K2CdO2 (Pbcn): calculated and measured properties

Volume: calculated: r2SCAN 19.07 Å³/atom; r²SCANh 18.98 Å³/atom; HSE06 19.29 Å³/atom; LDA 17.84 Å³/atom; r²SCAN+D3(BJ)-ATM 18.79 Å³/atom; PET-OMat-S (machine-learned potential) 20.06 Å³/atom; PBE 19.95 Å³/atom; PBEsol 18.8 Å³/atom; r²SCAN+rVV10 18.7 Å³/atom | lab: 19.20 Å³/atom (diffraction)